- La3SiN4F (Pnma), gap: HSE06, wavelength: 365, pitch: 164, height: 292: an index that was given by hand (remark: with an index that was given by hand) zone efficiency of a planar lens at 365 nm 80 %, refractive index n of the film at 365 nm 2.45, imaginary part of the film's refractive index at 365 nm 0.01
- cadmium zinc sulfide CdZn3S4 (P-43m): Boltzmann equation in the hybrid HSE06 proportion of lattice thermal conductivity due to interband phonon tunnelling at room temperature (Boltzmann transport, HSE06) 1.12 %, κL,max/κL,min at room temperature (HSE06, BTE) 1.00, lattice contribution to the thermal conductivity at room temperature, minimized over direction (Boltzmann equation, HSE06 hybrid functional) 16.43 W m⁻¹ K⁻¹, phonon ⟨Γ/ω⟩ at room temperature (HSE06, BTE) 1.55 %, HSE06 lattice thermal conductivity κ_lat at room temperature, averaged over x, y and z 16.4 W m⁻¹ K⁻¹
- Na-Cd compound Na13Cd2 (P-1): r2SCAN+rVV10 bulk modulus B 10 GPa
- Pt-Tl compound PtTl2 (I4/mcm): r²SCAN average volume per atom 23 Å³ per atom; vs experiment: volume 21.58 Å³/atom (diffraction)
- platinum boride Pt6B (C2/c), (1 1 1)-oriented surface: r²SCAN surface energy 1.7 J m⁻²
- Zr-Co-Ga compound ZrCoGa (P-62m), (10-11)-oriented surface: r²SCAN surface energy 2.0 J m⁻²
- AgBiOSe (1 0 0) (P4/nmm): r²SCAN surface energy 0.5 J m⁻²
- Re-Pd compound RePd (P4/mmm), (1 0 3)-oriented surface: r²SCAN vacuum work function 4.7 eV
- magnesium manganese gallium oxide MgMn2Ga2O8 (Imm2): r2SCAN+U formation energy -2.1 eV/atom
- scandium sesquioxide (Sc2O3) (R-3c): HSE magnetization M 0.0 Bohr magnetons per atom
- Hf3AlO (Cmcm): r²SCAN average volume per atom 16 Å³ per atom
- Tm-Lu-Fe compound TmLu2Fe9 (R-3m): r²SCAN spectral width of the hyperbolic region 0.00 eV, C* 3, L* colour parameter 80, red–green coordinate a* -1, b* 3, lowest plasma energy ħω_p over all polarisations 2.45 eV